When CuFeCr4S8 in F-43m is calculated with HSE06, the high-frequency relative permittivity is 10.4, the refraction index is 3.23, the refractive index anisotropy (Δn) is 0.000, the electronic zero-frequency reflectivity R(0) is 0.278 and the electronic polarizability is 44.0 Å³ per formula unit. Measurements on Fe0.5Cu0.5Cr2S4 (alloy, Fd-3m) find an electronic permittivity of 15.5 (infrared reflectivity fit with Drude). We ran r2SCAN+U on Mg2MnHfO6 in R3 (at 600 K) and found that its third-order anharmonic force in classically sampled thermal configurations as a percent of the harmonic force is 20, its percent of heat-carrying phonon scattering due to four-phonon processes is 6 and its coherence contribution to lattice thermal conductivity in percent is 12. We ran HSE06 on Ca6 N5 Ru1 in Cmcm, orthorhombic and found that its high-frequency relative permittivity is 5.44, its refraction index is 2.33, its refractive index anisotropy (Δn) is 0.146, its electronic zero-frequency reflectivity R(0) is 0.160 and its electronic polarizability is 29.9 Å³ per formula unit. We ran r2SCAN on Bi1 Cu1 O3 in Pnma, orthorhombic (for T = 600 K) and found that its lattice contribution to the thermal conductivity along a within one grain of size 100 nm is 1.6 W/(m·K), its intragrain lattice thermal conductivity along b for a grain size of 100 nm is 2.9 W/(m·K) and its intragrain lattice thermal conductivity along c for a grain size of 100 nm is 1.4 W/(m·K). When hole carriers in B3 Be3 F4 Na1 O9 Sr3 in R3m, rhombohedral is calculated with r2SCAN with spin–orbit coupling, the peak τ-scaled power factor σS²/τ at room temperature is 7.6 ×10¹⁰ W/(m K² s), the peak τ-scaled power factor σS²/τ at 600 K is 13 ×10¹⁰ W/(m K² s) and the peak τ-scaled power factor σS²/τ at 900 K is 13 ×10¹⁰ W/(m K² s). When Rb1 S2 Sc1 in R3̄m, rhombohedral (for T = 300 K) is calculated with r2SCAN, the lattice thermal conductivity along the a axis is 5.1 W/(m·K), the b-axis lattice thermal conductivity is 5.1 W/(m·K) and the lattice thermal conductivity along the c axis is 3.7 W/(m·K). When ZrTaC2 in R-3m is calculated with r2SCAN, the electrical resistivity along the a axis at room temperature is 18 uOhm cm and the ρ (I ∥ c) at room temperature is 16 uOhm cm. When Ge3 O1 Ti5 in P6₃/mcm, hexagonal is calculated with r2SCAN (remark: without LO-TO splitting), the highest optical phonon frequency at Γ is 514 cm^-1.